Calculated properties

Task: estimate the PET-OMat-S (machine-learned potential) result for Nb2Zr2N3 (I4/mmm, tetragonal) (+3.6% uniaxial deformation along [110], cell otherwise fixed).
Answer: E_strain 17.74 meV atom⁻¹ and uniaxial stress σ (positive in tension) 11.66 GPa

Task: estimate the PBE+D3(BJ) result for In2S2Se (P-3m1, trigonal).
Answer: density ρ 4.573 g/cc, mean nearest-neighbor separation 2.498 Å, unit-cell edge length a 3.968 Å, lattice parameter c 9.926 Å and average distance from the In site to its 4 nearest neighbors 2.521 Å

Task: estimate the GGA-PBE result for ordered Na0.5Li0.5Ta0.5Nb0.5O3 (C2, monoclinic) (biaxial ε_∥ = +1%, (100) plane).
Answer: calculated minimum direct energy gap 3.927 eV

Q: What does PBE0@PBE give for GaAl5P3As3 (P3m1) (+1% biaxial strain in the (0001) plane)?
A: The calculated energy band gap is 2.74 eV.

Q: What does r²SCAN give for YSc2In2N5 (R3m)?
A: The harmonic average of the effective mass of holes over crystal directions is 0.429 m_0.

Q: What does MACE-MPA-0+D3(BJ) (machine-learned potential) give for ordered Cs0.5Li0.5NbO3 (R3, rhombohedral)?
A: The C44 is 8.68 GPa, the Voigt-Reuss-Hill Poisson ratio ν_VRH is 0.313, the longitudinal wave speed c_L in a polycrystal is 4.408 km s⁻¹, the v_t (polycrystal) is 2.301 km s⁻¹ and the Debye temperature (elastic) is 294.4 K.

Q: What does GGA-PBEsol give for cubic magnesium germanide?
A: The compression modulus is 53 GPa.
In experiments on Mg2Ge (Fm-3m), the bulk modulus is 54.6 GPa (Voigt average from measured stiffnesses).

Q: What does optB88-vdW give for Ba2HfO4 (I4/mmm) (at 12 GPa)?
A: The volume per atom is 15.5 Å^3/atom.

Task: estimate the GGA-PBE result for ScAlO3 (R3c).
Answer: volume per atom 10.1 Å^3/atom
As measured, ScAlO3 (Pnma) has a volume of 9.30 Å³/atom (293 K, diffraction).

Task: estimate the LDA result for Ga2AlAs3 (I-4m2).
Answer: compression modulus 73 GPa

Q: What does rVV10 give for yttrium monobromide (YBr) (P-3m1, trigonal)?
A: The near-Fermi-level density of states (DOS, window half-width ≈ 0.2 eV) is 1.374 states/eV per atom and the Fermi velocity averaged over the Fermi surface is 2.030 10⁵ m/s.

Task: estimate the GGA-PBEsol result for a freestanding sheet of Ge2MnS4.
Answer: magnetization M 0.40 Bohr magnetons per atom

Task: estimate the GGA-PBEsol result for ordered Hf0.25Ti0.75Si2 (Amm2, orthorhombic) (sheared by +6.75% between the [100] and [010] axes).
Answer: near-Fermi-level density of states (DOS, window half-width ≈ 0.4 eV) 0.289 states/eV per atom, E_strain 29.99 meV atom⁻¹ and shear stress τ 9.785 GPa

Task: estimate the r²SCAN result for ordered Hf0.5Ti0.5SnS4 (C2/m, monoclinic).
Answer: volume per atom 22.7 Å^3/atom

Task: estimate the GGA-PBEsol result for FePtNi (I4mm, tetragonal) (remark: doubtful: it includes the strain energy of another functional's geometry).
Answer: ΔE_f -0.06 eV atom⁻¹

Q: What does WC give for orthorhombic TiNiSi (Pnma)?
A: The ΔE_f is -0.91 eV atom⁻¹.

Task: estimate the PBE0 result for ilmenite-type magnesium metastannate (R-3, rhombohedral).
Answer: calculated minimum direct energy gap 5.135 eV

Task: estimate the SevenNet-l3i5 (machine-learned potential) result for PtNi3Si4 (Pm) (+3.38% shear strain between [100] and [010]).
Answer: E_strain 3.488 meV atom⁻¹ and shear stress τ 2.550 GPa

Q: What does PBE+D3(BJ) give for AlB5P6 (P-62m) (remark: doubtful)?
A: The near-Fermi-level density of states (DOS, window half-width ≈ 0.4 eV) is 0.060 states/eV per atom.

Task: estimate the rVV10 result for Sn2C3 (R-3m, rhombohedral).
Answer: near-Fermi-level density of states (DOS, window half-width ≈ 0.2 eV) 0.248 states/eV per atom

Q: What does r²SCAN give for α-ThSi2-type lanthanum disilicide (sheared by +2.25% between the [110] and [001] axes)?
A: The mean nearest-neighbor separation is 2.597 Å, the minimum first-shell distance around Si is 2.333 Å and the largest Si–ligand distance in the first coordination shell is 2.455 Å.

Q: What does GGA-PBEsol give for In2GaAs3 (I-4m2, tetragonal)?
A: The unit-cell edge length a is 4.198 Å, the lattice parameter c is 17.92 Å, the density ρ is 5.510 g/cc and the mean nearest-neighbor separation is 2.555 Å.

Q: What does GGA-PBEsol give for Ge2ZrSnO6 (R3m, rhombohedral) (biaxial ε_∥ = -1%, (10-10) plane)?
A: The lattice parameter c is 14.45 Å, the density ρ is 5.465 g/cc, the mean nearest-neighbor separation is 2.000 Å, the minimum first-shell distance around O is 1.995 Å, the largest O–ligand distance in the first coordination shell is 2.197 Å and the ε_zz (z normal to the (10-10) plane) is 0.903 %.

Task: estimate the r²SCAN result for magnesium germanium nitride (MgGeN2) (P3m1, trigonal) (+1.5% uniaxial deformation along [0001]).
Answer: volume per atom 12.0 Å^3/atom

Q: What does rev-vdW-DF2 give for Sn4SSe3 (Pm) (+2% uniaxial strain along [001])?
A: The calculated energy band gap is 0.62 eV.
In the lab, unstrained Sn4SSe3 (alloy, Pnma) shows a band gap of 0.99 eV (77 K).

Task: estimate the rigid-ion Morse (force field) result for Mn2NiO3 (P-3m1, trigonal) (-1.6% uniaxial deformation along [0001]).
Answer: volume per atom 10.2 Å^3/atom

Task: estimate the PET-OMat-S (machine-learned potential) result for Al5Ga2N7 (R3m, rhombohedral) (remark: without LO-TO splitting).
Answer: highest Γ-point phonon frequency 800 cm⁻¹

Task: estimate the PET-OMAD-S+D3(BJ) (machine-learned potential) result for As3InS3Se3 (R3m).
Answer: compression modulus 51 GPa

Q: What does GGA-PBE give for B2 CoAl (Pm-3m) (remark: doubtful)?
A: The near-Fermi-level density of states (DOS, window half-width ≈ 0.4 eV) is 0.448 states/eV per atom.

Task: estimate the GGA-PBE result for RuPtAg2Al8 (C2, monoclinic).
Answer: volume per atom 16.8 Å^3/atom

Task: estimate the LDA result for ordered Ga0.5Al0.5Sb (P-4m2, tetragonal).
Answer: volume per atom 28.3 Å^3/atom

Q: What does SevenNet-0 (machine-learned potential) give for Sn2ZrTiO6 (Amm2) (+1.5% biaxial strain in the (001) plane)?
A: The E_strain is 3.950 meV atom⁻¹ and the mean in-plane stress σ_∥ (positive = tensile) is 2.925 GPa.